Hg5O4Br2 (Ibam): theory against experiment

Volume. Calculations give 19.99 Å³/atom with DFT (r2SCAN). In the lab it is 19.63 Å³/atom (diffraction) and 19.32 Å³/atom (diffraction).